Crystal  Symmetry  Case  experimental value  Functional  V/N [Å³ per atom]
cubic FeF3  P4332, cubic  -  FeF3 (R-3c): volume = 12.98 Å³/atom (diffraction)  r²SCAN+U  14.9
rhombohedral SrRhH7  R3m, rhombohedral  nonmagnetic calculation  -  r2SCAN  11.8
hexagonal YGa3  P63/mmc, hexagonal  -  -  r2SCAN  19.2
Ir4B5  C2/m  -  -  PBE  10.6